formula	space group	functional	result	lab value
Ba2ZnTeO6	Fm-3m	r2SCAN meta-GGA	compression modulus 133 GPa	Ba2ZnTeO6 (12-layer polytype, R-3m): bulk modulus = 108 GPa (powder, synchrotron X-ray diffraction in a diamond anvil cell with neon)
La3BiO6	R-3	a learned potential, on slabs that it relaxed and DFT didn't	weighted surface energy ⟨γ⟩ from the Wulff construction (slabs optimised with an ML potential, not with DFT) 0.894 J m⁻²; area fraction of the dominant facet family in the Wulff shape (MLIP-relaxed slabs, no DFT relaxation) 36 %; flatness of the equilibrium crystal shape from slabs relaxed with a machine-learning potential rather than DFT 1.08; elongation of the equilibrium crystal shape from slabs relaxed with a machine-learned potential rather than DFT 1; Wulff particle sphericity Ψ (surface slabs relaxed by a machine-learning force field, not DFT) 0.94	-